* FeAl3N4 (P-43m): HSE06 computed min. direct gap 3.00 eV
* SrSnS2 (Pm): HSE06 computed bandgap energy 1.00 eV
* trigonal Sc8O (P-3m1): r²SCAN, Reuss's bound at 300 K Reuss bulk modulus KR at room temperature (r2SCAN) 64.8 GPa
* orthorhombic Os2RuHf3 (Cmmm): r2SCAN average volume per atom 17.0 Å^3/atom
* HfN (P63/mmc), (10-10) surface: PBEsol specific surface energy 2.10 J/m2
* rhombohedral Hf19N18 (R-3), wavelength: 633, thickness: 10: r2SCAN b* value 9, CIELAB chroma C*ab 9, total solar absorptance of a smooth, flat surface 22 %, daylight transmittance at a film thickness of 10 nm 42 %, width of the hyperbolic energy window 0.00 eV, reflectance difference between polarizations at 633 nm 0 points
* hexagonal Ta2InAsSe2 (P-6m2): r²SCAN+rVV10 magnetic moment 0.00 μB per atom
* TiNiH3 (Cmcm): G0W0 from r²SCAN G0W0 electron lifetime at 2 eV 2.5 fs, inelastic mean free path of electrons at 2 eV from one-shot GW 0.5 nm, inelastic mean free path of electrons at 5 eV from one-shot GW 0.2 nm, τh at 2 eV (G₀W₀) 4.4 fs, hole IMFP at 2 eV (G0W0) 0.6 nm
* rhombohedral Al8Be2SiO16 (R3m): r2SCAN bulk modulus 211 GPa
* hexagonal KGeAs (10-10) surface (P6_3mc): r²SCAN+rVV10 specific surface energy 0.60 J/m2
* tetragonal FeMn2O3 (I-4m2): r²SCAN+U average volume per atom 12.9 Å^3/atom
* monoclinic Cr5GaSe8 (20-1) surface (C2/m): r2SCAN (remark: may be polar) specific surface energy 0.32 J/m2
* ilmenite NiTiO3 (R-3): r2SCAN magnetic moment 0.00 μB per atom [experiment: saturation moment per atom = 0.446 μB (in a saturating field, 1.5 K, pulsed-field magnetisation)]
* Ca5(BO3)3F (Cm): HSE06 computed bandgap energy 6.04 eV
* orthorhombic Zr2SrBaSeS5 (Pmc2_1): r²SCANh high-frequency relative permittivity 7.64, lowest optical phonon frequency at Γ 45 cm^-1, highest phonon frequency at Γ with the non-analytical term correction 405 cm^-1
* rhombohedral Bi2SnLiSb (R-3m): r²SCAN, intrinsic part, bands filled at 300 K σSH (r2SCAN) 313 ħ/e S/cm, SHC for spin along the spin-current direction (r2SCAN) 126 ħ/e S/cm